Calculated properties

crystal & space group & functional & result & measured \\
\hline
TaMnSi & P-62m, no. 189 & r2SCAN & enthalpy of formation -0.56 eV/atom & - \\
Zr2N2Se & P-3m1, no. 164 & r2SCAN & mass per unit volume 6.26 g/cc; signed distance to the hull of all other phases (positive above) 13 meV atom⁻¹; cohesive energy 6.58 eV/atom & - \\
NaLu2AuO4 & R-3m, no. 166 & HSE06 & calculated minimum direct band gap 3.69 eV & - \\
CuBeAs & F-43m, no. 216 & r2SCAN & cell volume per atom 14.2 A^3/atom & - \\
FeMo2O7 & C2/c & r²SCAN+U & largest atomic magnetic moment 3.47 μB; saturation magnetization 0.00 T; energy of the lowest non-ferromagnetic order relative to the ferromagnetic state -1 meV per magnetic atom & - \\
Ti5RhSb3 & P63/mcm, no. 193 & r2SCAN & enthalpy of formation -0.59 eV/atom & - \\
CaFe2PtO6 & R3 & r2SCAN & magnetization M 0.00 Bohr magnetons per atom & - \\
iron chromium sulfide & C2/m, no. 12 & PBE & magnetization M 0.00 Bohr magnetons per atom & FeCr2S4 (Fd-3m): net moment = 0.269 μB/atom (at 4.2 K, by magnetometry, on a single crystal) \\
Hf2RhIrBi2 & P-4m2, no. 115 & r²SCAN+rVV10 & magnetization M 0.00 Bohr magnetons per atom & - \\
UO2Cl & Cmmm, no. 65 & r²SCAN+rVV10 & largest atomic magnetic moment 0.89 μB; saturation magnetization 0.00 T; energy of the lowest non-ferromagnetic order relative to the ferromagnetic state -12 meV per magnetic atom & - \\
europium(II) carbonate & P63mc, no. 186 & r²SCAN+rVV10 & magnetization M 1.40 Bohr magnetons per atom & - \\
SrCuCrF7 & C2/c, no. 15 & HSE06 & magnetization M 0.00 Bohr magnetons per atom & - \\
LuCoSn & Pnma, no. 62 & r2SCAN & magnetization M 0.00 Bohr magnetons per atom & - \\
MnP-type MoAs & Pnma & the RPA on formation and cohesion (on PBEsol's orbitals) & E_coh (RPA) 4.92 eV/atom & - \\
Ca2PtO4 & Pbam, no. 55 & PBE & magnetization M 0.00 Bohr magnetons per atom & - \\
CuZn2InS4 & Pmn21, no. 31 & HSE06 & magnetization M 0.00 Bohr magnetons per atom & - \\